First-principles data

GdAg2 in I4/mmm, No. 139; PET-OMATPES (a learned potential that was trained on r2SCAN), at its own relaxed structure and not DFT's; formation energy: -0.26 eV per atom
elpasolite Cs2AgBiCl6; HSE06+D3; elastic constant C33: 49.3 GPa; elastic constant C44: 8.5 GPa; elastic constant C66: 8.5 GPa [experimental value: C44 8.6 GPa (give or take 1, at 293 K, by Brillouin light scattering, on a single crystal)]
OsO2 in P42/mnm, No. 136; rVV10; spin moment of Os: 0.00 μB
Cs2AgInCl6 double perovskite; AM05; volume: 29.0 Å³ per atom [experimental value: volume 28.68 Å³/atom (213 K, diffraction)]
Cs3Sb2Br9 in P-3m1; r2SCAN; formation energy: -1.35 eV per atom
hexagonal TaSi2; r2SCAN-L; volume: 14.5 Å³ per atom [experimental value: volume 14.47 Å³/atom (diffraction)]
Li3BO3 in P21/c; LDA; static dielectric constant: 6.6 [experimental value: static permittivity 5 (ceramic, microwave frequency, sintered at 600 C)]
YVO4 in I41/amd, No. 141; vdW-DF-cx; formation energy: -3.15 eV per atom